{"compound": "ordered CuIn0.5Ga0.5O2", "space_group": "P-3m1", "method": "SCAN", "calculated smallest direct gap [eV]": 1.234}
{"compound": "Co2Cr", "space_group": "I4/mmm", "method": "PET-OMat-S (machine-learned potential)", "lowest optical phonon at the zone centre (negative if imaginary) [cm⁻¹]": 180.0}
{"compound": "Ni2HfSi2", "space_group": "I4/mmm", "method": "DFT (PBE)", "lattice constant a [Å]": 3.753, "lattice constant c [Å]": 9.690, "density [g/cm³]": 8.566, "mean distance to the nearest neighbour [Å]": 2.391}
{"compound": "RhCo", "space_group": "P4/mmm", "system": "at 12 GPa", "method": "CHGNet 0.3.0 (machine-learned potential)", "volume [Å³ per atom]": 12}
{"compound": "RbK3SeS4", "space_group": "R3m", "method": "MACE-MPA-0 (machine-learned potential)", "formation energy [eV per atom]": -0.7}
{"compound": "HfMgCaGe2", "space_group": "Cmmm", "system": "+2% biaxial strain in the (001) plane, other dimensions held", "method": "DFT (r2SCAN)", "density of states within about 0.2 eV of the Fermi level [states/eV per atom]": 0.241}
{"compound": "TaTi", "space_group": "Cmmm", "method": "DFT (r2SCAN)", "density of states at the Fermi level [states/eV per atom]": 1.701, "mean Fermi velocity [10⁵ m/s]": 3.603}
{"compound": "orthorhombic germanium monosulfide", "space_group": "Pnma", "method": "rSCAN", "hole mass (harmonic mean over directions) [m_e]": 0.542, "experiment": "hole mass = 2.44 m_e (orthorhombic layered, along c, 77 K, ARPES)"}